Calculated properties

L10 MnNi (P4/mmm) by DFT-PBE -> DOS within ~0.4 eV of E_F 0.814 states/eV per atom, largest atomic spin magnetic moment 3.391 μ_B
Fe3Si (Pm-3m) by LAK -> DOS within ~0.2 eV of E_F 0.329 states/eV per atom, average electron speed at the Fermi level 6.105 10⁵ m/s, spin polarisation of the electronic states near the Fermi level 1.96 %, largest atomic spin magnetic moment 2.818 μ_B [measured: Fe3Si (DO3, Fm-3m): ordered moment = 2.2 μB (for Fe, B site)]
ordered Al₀.₇₅Ga₀.₂₅P (P4̄3m, no. 215), ε_[001] = +0.75%, uniaxial by DFT-PBEsol (remark: without LO-TO splitting) -> highest optical phonon frequency at Γ 433 1/cm
Pb2SSe (P4/nmm) by rVV10 -> lowest q = 0 optical phonon frequency ν_opt (minus sign if imaginary) 16.71 1/cm
NaPt₄Sb₂ (R3̄m, no. 166) by PET-OMAD-S (machine-learned potential) -> second-order elastic constant C44 19.19 GPa, Hill-averaged Poisson ratio 0.386, longitudinal wave speed c_L in a polycrystal 2.600 km/s, S-wave velocity of the polycrystalline material 1.121 km/s, elastic Debye temperature θ_D 140.1 K
hexagonal-diamond Ge, +2.4% (0001) biaxial strain by DFT-PBEsol (remark: without LO-TO splitting) -> highest optical phonon frequency at Γ 285 1/cm [measured: unstrained Ge (4-layer polytype, P63/mmc): highest zone-centre phonon = 299 cm⁻¹ (powder, Raman)]
RhP₄ (Immm, no. 71), with the lattice vectors of CoP₄ by r2SCAN+rVV10 -> DOS within ~0.2 eV of E_F 0.284 states/eV per atom
In₂AlAs₃ (I4̄m2, no. 119), uniaxial strain ∥ [110]: -3%, transverse dimensions constant by MACE-MPA-0 (machine-learned potential) -> lowest q = 0 optical phonon frequency ν_opt (minus sign if imaginary) 53.18 1/cm
Li₂MnCoP₂ (P4̄m2, no. 115) by PET-OMat-S (machine-learned potential) -> cell volume per atom 13.4 A^3/atom
tetragonal ZrOS (P4/nmm), -1% biaxial strain in the (001) plane by GW (G₀W₀@PBE) -> calculated energy band gap 1.71 eV
HfNbCr2Mo4 (P4/mmm), -1% uniaxial strain along [001] by DFT-PBEsol -> cell volume per atom 14.9 A^3/atom
K2TaNbO6 (Fm-3m) by DFT-PBEsol -> energy relative to the P4mm phase 1.37 meV per atom
Pb₃HfZr₂O₉ (P4/mmm, no. 123) by DFT-PBE -> ρ 8.564 g/cm3, mean nearest-neighbor separation 2.256 angstrom, unit cell dimension a 4.175 angstrom, unit-cell parameter c 12.53 angstrom, average Zr-site bond length (6 nearest neighbors) 2.091 angstrom
Ti (Im3̄m, no. 229) by DFT (LDA) -> DOS within ~0.2 eV of E_F 2.124 states/eV per atom, average electron speed at the Fermi level 3.148 10⁵ m/s
RbRu₂Ge₂ (Fddd, no. 70), -2% (100) biaxial strain by DFT-PBE -> unit cell dimension a 6.971 angstrom, length of lattice vector b 10.42 angstrom, unit-cell parameter c 12.12 angstrom, ρ 6.533 g/cm3, mean nearest-neighbor separation 2.589 angstrom, shortest Ru–neighbor distance in the first coordination shell 2.406 angstrom
Ti3MoN2 (C222) by DFT-PBE -> cell volume per atom 12.6 A^3/atom